compound	symmetry	system	theory	remark	result	experiment
trigonal Pb3SiC2	P3m1, #156	-	DFT (LDA)	-	density of states within about 0.2 eV of the Fermi energy 0.282 states/eV per atom	-
Sn2PbSi5	Cm	on the lattice of Sn2GeSi5	MACE-MPA-0 (machine-learned potential)	-	bulk elastic modulus 71 GPa	-
rhombohedral zinc metastannate	R32, #155	-	HSE06@PBE	-	theoretical minimum direct band gap 2.811 eV	ZnSnO3 (R-3): band gap 3.7 eV (powder, optical absorption)
rhombohedral B2NP	R3m, #160	-	SevenNet-0 (machine-learned potential)	without LO-TO splitting	highest-frequency Γ mode without LO–TO splitting 936 cm⁻¹	-